Simulation summary

We ran r²SCAN on Ca2AuSi in P2_1/m, No. 11 and found that its formation energy is -0.67 eV/atom.
When SrCa8Bi6 in R-3, No. 148 is calculated with r2SCAN+rVV10 shifted to the HSE06 gap, the refractive index at long wavelengths is 3.05, the electronic permittivity is 9.33, the refractive index at 589 nm is 4.46, the birefringence at long wavelengths is 0.130, the birefringence at 589 nm is 0.363 and the onset of direct absorption at 1 per μm is 1.57 eV.
When Cs2CoCl4 in Pnma is calculated with r2SCAN+U+rVV10, the electron mass (along b) is 18 m_e and the electron mass (along a) is 20 m_e.
We ran r2SCAN+rVV10 on La4FeBi2 in I4/mmm and found that its permittivity at 633 nm (ε1) is 7.0 and its permittivity at 633 nm (ε2) is 14.
When CoFeF4 in P2_1/c, No. 14 is calculated with r2SCAN+U, the largest spin moment within a sphere is 3.45 μB, the mean spin splitting in the top 1 eV of filled states is 0.006 eV, the mean spin splitting in the bottom 1 eV of empty states is 0.006 eV and the best other order less best altermagnet is 3.4 meV per magnetic atom.
We ran r²SCAN on Sc2ZnC in P6_3/mmc, No. 194 and found that its states at the Fermi level per eV per atom of its element (Sc 3d) is 0.46, its states at the Fermi level per eV per atom of its element (Zn 3d) is 0.005 and its states at the Fermi level per eV per atom of its element (C 2p) is 0.040.
We ran r²SCAN on Fe3Ir8 in C2/m and found that its sizes of spin moments (with spin-orbit coupling, Fe) is 3.13 μB and its net spin moment (with spin-orbit coupling) is 3.20 μB per formula unit.
When Ca2AmSbO6 in Pc is calculated with r²SCAN, the effective density of valence states at 300 K is 1.2e+21 per cm³, the distance to the next valence band of its spin is 0.00 eV and the distance to the valence top of the other spin is 1.79 eV.
When CsAgO2 in Cmcm is calculated with r2SCAN shifted to the HSE06 gap, the refractive index at long wavelengths is 1.95, the electronic permittivity is 3.80, the refractive index at 589 nm is 2.05, the birefringence at long wavelengths is 0.572, the birefringence at 589 nm is 0.703 and the Abbe number is 11.
When LiYbSb in Pnma, No. 62 is calculated with r²SCAN, the bulk over shear modulus is 1.26, the longitudinal sound speed is 3.42 km/s, the transverse sound speed is 2.12 km/s, the mean sound speed is 2.34 km/s, the Debye temperature is 242 K and the minimum lattice thermal conductivity is 0.52 W/(m K).
When Ho(CH3ON)2(HCO2)3 in C2 is calculated with r2SCAN shifted to the HSE06 gap, the refractive index at 589 nm (at 24° from a) is 1.59, the refractive index at 589 nm (at 43° from c) is 1.64 and the refractive index at 589 nm (along b) is 1.64.
When cubic Laves phase LaNi2 is calculated with r²SCAN, the states at the Fermi level per eV per atom of its element (La 5d) is 0.39, the states at the Fermi level per eV per atom of its element (La 4f) is 0.057 and the states at the Fermi level per eV per atom of its element (Ni 3d) is 0.34.
We ran r2SCAN+U on magnesiochromite (magnesium chromite) and found that its shear modulus is 76.7 GPa, its Young's modulus is 202 GPa, its Poisson ratio is 0.32, its density is 4.39 g/cm³, its hydrostatic bulk modulus is 187 GPa and its universal anisotropy index is 0.47. When it is measured, the density is 4.4 g/cm³ (spinel) and the bulk modulus is 182.5 GPa (normal spinel, literature compression study).
We ran r2SCAN+rVV10 on La5AsS5 in C2/m, No. 12 and found that its shear modulus is 34.3 GPa, its Young's modulus is 88.0 GPa, its Poisson ratio is 0.28, its density is 4.95 g/cm³, its hydrostatic bulk modulus is 66.7 GPa and its universal anisotropy index is 1.6.
We ran r²SCAN on La2RhPd in C2/m, No. 12 and found that its resistivity times mean free path along worst axis is 18.8 ×10⁻¹⁶ Ω m².
When Sr2CuAu4Ge3 in P-4m2 is calculated with r²SCAN, the formation energy is -0.49 eV/atom.